LDA gives the (10$\bar{1}$0) surface plane of indium(I) sulfide (P31m) (11.4 Å thin film) (remark: doubtful: it includes the strain energy of another functional's geometry) an E$_{surf}$ of 0.39 J m⁻².
r2SCAN gives Ni$_{3}$Ga$_{7}$ (Im$\bar{3}$m) a lattice constant a of 8.359 Å. In the lab, it shows a = 8.428 Å (single crystal, single-crystal X-ray diffraction).